Compound  Space group  Case  Method  Remark  Result  experiment
W2C  #162  -  PET-OMat-S (machine-learned potential)  -  formation enthalpy -0.04 eV per atom  W2C (phase not stated): formation enthalpy -26.359 kJ/mol (298 K)
ScSb3Se4TeS  #6  -  LDA  -  V/N 25.4 Å³ per atom  -
tetragonal AgGaS2  -  uniaxial strain ε = -1.5% along [001]  N12  -  calculated min. direct gap 1.475 eV  unstrained AgGaS2 (chalcopyrite, I-42d): band gap 2.7 eV (298 K)
BaNi3Ag2  #191  -  GGA-PBEsol  -  N(E) within ~0.2 eV of E_F 0.947 states/eV per atom; G_VRH 43.84 GPa; E_Hill 114.9 GPa; elastic stiffness constant C11 146.6 GPa; elastic stiffness constant C12 72.53 GPa; elastic stiffness constant C13 68.46 GPa  -
Cu3N  Pm-3m  +1.5% biaxial strain in the (001) plane  PET-OMat-S (machine-learned potential)  -  lowest zone-center optical phonon frequency (negative if imaginary) 93.04 cm⁻¹  -
Sn2As2Te5  #164  (0001) in-plane biaxial strain of +2%  LDA  doubtful: differences from other cells or methods may come from unequal k-meshes, smearings or other settings; without LO-TO splitting  maximum zone-center phonon frequency (no LO-TO splitting) 172 cm⁻¹  -
Zn2SeCl2  #164  -  TASK  doubtful  hole conductivity effective mass (directional harmonic mean) 0.458 m_0  -
CsLi2As  #59  -  GGA-PBEsol  doubtful  static dielectric constant κ 12.8  -
ZrVCu2Ge4  #99  -  HSE  -  calculated bandgap energy 0.00 eV  -
HfSn2Se6  #12  -  SCAN+rVV10  -  formation enthalpy -0.69 eV per atom  -
zinc-blende GaSb  F-43m  -  HSE  doubtful: it includes the strain energy of another functional's geometry  formation enthalpy -0.25 eV per atom  formation enthalpy -44 kJ/mol (zincblende, 298 K)
ordered Ba0.125Sr0.875Ge2  #6  lattice parameters set to BaSr7Si16 values  GGA-PBEsol  -  mean nearest-neighbor separation 2.755 angstrom; average Ge-site bond length (3 nearest neighbors) 2.557 angstrom  -
MgYAu4  #216  -  BEEF-vdW  -  B_0 93 GPa  -
TiAlC  P4/nmm  -  TM  -  V/N 12.1 Å³ per atom  -
Pb5SSe2Te2  #166  -  GGA-PBEsol  -  formation enthalpy -0.47 eV per atom  -
MnFe2Co  #139  -  MEAM (force field)  -  V/N 11.7 Å³ per atom  -
Y3Pt2NiGa3  #189  -  r²SCAN  -  formation enthalpy -1.02 eV per atom  -
Zn2HfO4  #65  -  HSE  -  mass per unit volume 7.408 g/cc; mean nearest-neighbor separation 1.972 angstrom; lattice parameter along the a axis 5.756 angstrom; cell parameter along the b axis 8.999 angstrom; c lattice constant 3.231 angstrom; average Hf-site bond length (6 nearest neighbors) 2.103 angstrom  -
ordered Mg0.5Zn0.5Se  #122  -  GLLB-SC  -  electron effective mass 0.19 m_0  -
Cs2TiSe3  Cmcm  -2% biaxial strain in the (010) plane  HSE  -  maximum distance from Se to its first-shell neighbors 2.510 angstrom; strain perpendicular to the (010) plane 1.603 %  -
Ti2TaMo2  #166  -  MACE-MPA-0 (machine-learned potential)  -  V/N 16.4 Å³ per atom  -
Mg2CdTe2Se  #36  -  mTASK  -  hole conductivity effective mass (directional harmonic mean) 0.585 m_0  -
ordered MgSi0.5Sn0.5  #139  -  WC  -  N(E) within ~0.2 eV of E_F 0.366 states/eV per atom; mean carrier speed at the Fermi energy 11.15 10⁵ m/s  -
alpha-SnS  Pnma  +3% biaxial strain in the (001) plane, other dimensions held  GGA-PBEsol  without LO-TO splitting  maximum zone-center phonon frequency (no LO-TO splitting) 277 cm⁻¹  -
CuPd2Sn  P4/mmm  -  PET-OMAD-S (machine-learned potential)  -  B_0 154 GPa  -
NaH2I  #11  -  PBEsol+D3  without LO-TO splitting  maximum zone-center phonon frequency (no LO-TO splitting) 4138 cm⁻¹  -
Ga2SSe2  #44  -  r²SCAN  -  hole conductivity effective mass (directional harmonic mean) 1.119 m_0  -
Nb3Mn  #65  -  HSE  -  lowest zone-center optical phonon frequency (negative if imaginary) 111.7 cm⁻¹  -
Zn4SeSPo2  #82  uniaxial strain ε = +3% along [110]  GGA-PBEsol  -  elastic strain energy 4.239 meV per atom; σ_uniaxial (tensile > 0) 1.775 GPa  -
Hf3RuZn2  #123  -  GGA-PBEsol  -  V/N 17.0 Å³ per atom  -
CdHg3SeTe3  #38  -  PET-OMat-S+D3(BJ) (machine-learned potential)  -  formation enthalpy -0.17 eV per atom  -
cubic BAs  -  uniaxial strain ε = +0.8% along [110]  GGA-PBEsol  without LO-TO splitting  maximum zone-center phonon frequency (no LO-TO splitting) 690 cm⁻¹  unstrained BAs (zinc blende, F-43m): highest zone-centre phonon 697.7 cm⁻¹ (single crystal, Raman spectroscopy)